Computed values

formula, space group, system, method, remark, result, expt.
WSTe, P-6m2, +2.4% uniaxial strain along [11-20], SCAN, doubtful: it includes the strain energy of another functional's geometry, elastic strain energy 2.600 meV/atom, -
gamma-GaSe, R3m, +2.4% biaxial strain in the (0001) plane, r2SCAN, -, calculated bandgap 0.86 eV, unstrained GaSe (R3m): band gap 2.0 eV